Simulation summary

Zr3SiAs [Cmcm] by GGA-PBEsol → theoretical band gap 0.00 eV
Ba2InO3F [P4/nmm] by HSE06 hybrid DFT → theoretical band gap 3.62 eV; vs expt.: band gap 4.28 eV (powder, diffuse reflectance)